PBEsol gives ordered ZnSe0.25S0.75 (P-43m) (under an applied pressure of 5 GPa) a lowest optical phonon frequency at Γ (imaginary shown as negative) of 74.43 cm^-1, a mean clamped-ion dielectric constant of 6.344, a mean long-wavelength refractive index of 2.519 and an extraordinary minus ordinary refractive index of 0.000.

BLYP gives face-centered cubic Ru a cell volume per atom of 14.6 Å³ per atom. In experiments on Ru (P63/mmc), the volume is 13.57 Å³/atom (diffraction).